DFT results

cesium iodate (CsIO3) in #160, on the r2SCAN structure by evGW0 → calculated VBM–CBM gap 5.77 eV [measured: band gap 4.2 eV (powder)]
barium manganese arsenide (BaMn2As2) in #139 by r2SCANh → calculated VBM–CBM gap 1.18 eV [measured: band gap 0.86 eV (single crystal, infrared transmission)]
Sn2Ta2O7 in Fd-3m, on the r2SCAN structure by HISS → calculated VBM–CBM gap 2.66 eV
NaCl-type sodium bromide, on the r2SCAN+rVV10 structure by r2SCANh → calculated VBM–CBM gap 5.70 eV [measured: band gap 7.1 eV]